compound; symmetry; system; functional; remark; result; observed
BaCu2Al; R-3m; -; MS0; -; cell volume per atom 22.7 A^3/atom; -
Ga4In2N2Sb3As; P1; -; DFT-HSE06; -; calculated VBM–CBM gap 0.00 eV; -
ordered KMg0.5Zn0.5F3; Fm-3m; -; DFT (LDA); -; mixing enthalpy with respect to Pm-3m KZnF3 and Pm-3m KMgF3 6.704 meV/atom; -
ordered ZnSnP0.5As1.5; C2; -; DFT-PBEsol; -; Debye temperature derived from elastic moduli 290.5 K; -
Cu3Sn; P63/mmc; (11-20)-plane biaxial strain: -1.5%; DFT (LDA); -; "DOS near E_F (about ±0.2 eV) 0.272 states/eV per atom; mean biaxial stress (tension positive) -2.560 GPa"; -
NiGa2S4; C2/m; -3% [010] uniaxial strain; r²SCAN+rVV10; -; magnetic moment per atom 0.00 Bohr magnetons per atom; -
Ti2MoZn; Fm-3m; -; rev-vdW-DF2; -; "DOS near E_F (about ±0.2 eV) 1.025 states/eV per atom; average v_F 2.929 10⁵ m/s"; -
Sn4PbGeS2Te4; Cm; -; PET-OMat-S (machine-learned potential); without LO-TO splitting; highest-frequency Γ mode without LO–TO splitting 226 cm-1; -
BaPbF4; P4/mmm; -; DFT-PBEsol; without LO-TO splitting; highest-frequency Γ mode without LO–TO splitting 324 cm-1; -
La3LuO6; P3m1; at p = 5 GPa; DFT-HSE06; -; calculated VBM–CBM gap 5.42 eV; -
Hf2PtSSe5; P3m1; -; rVV10; doubtful: the gap is so narrow that the bands may be inverted; electron effective mass m* 0.50 m0; -
HfPt6Si4; P-6m2; -; mBEEF; -; formation energy -0.80 eV per atom; -
LiIn2SbS2; I-4m2; -; vdW-DF-cx; -; formation energy -0.64 eV per atom; -
delafossite AgAlO2; R-3m; -; DFT-PBEsol; -; "elastic stiffness c33 498.9 GPa; elastic stiffness c44 21.20 GPa; Voigt-Reuss-Hill Poisson ratio ν_VRH 0.331"; -
3R-WS2; R3m; under +3.6% shear between [11-20] and [1-100]; HSE06+D3; -; calculated VBM–CBM gap 1.70 eV; unstrained WS2 (3R, R3m): optical gap 2.07 eV
CrFe2ZnN; P4/mmm; -; MACE-MPA-0 (machine-learned potential); -; formation energy -0.17 eV per atom; -
ordered Ta0.5Nb1.5PN; Cm; -; PET-OMAD-S (machine-learned potential); -; cell volume per atom 13.3 A^3/atom; -
half-Heusler ScPdSb; -; (001)-plane biaxial strain: +1.5%; DFT-r2SCAN; -; calculated VBM–CBM gap 0.22 eV; unstrained ScPdSb (F-43m): band gap 0.23 eV
ZnRuAs; P-62m; -; TM; -; DOS near E_F (about ±0.2 eV) 0.395 states/eV per atom; -
ZrRhCuSi2; I-4m2; -; DFT-HSE06; doubtful: it includes the strain energy of another functional's geometry; formation energy -0.86 eV per atom; -
alpha-Mg2C3; -; (001)-plane biaxial strain: -3.6%; DFT-PBEsol; -; total (electronic + ionic) dielectric constant 10.2; -
TiZnGa2; P4/mmm; -; AM05; -; cell volume per atom 14.6 A^3/atom; -
HfZrS3Se; Pm; -1% uniaxial strain along [001]; WC; -; calculated smallest direct gap 0.843 eV; -
AgCNS; Pnnm; -; r²SCAN+D3(BJ)+SOC; -; cell volume per atom 19.3 A^3/atom; volume 20.16 Å³/atom (diffraction)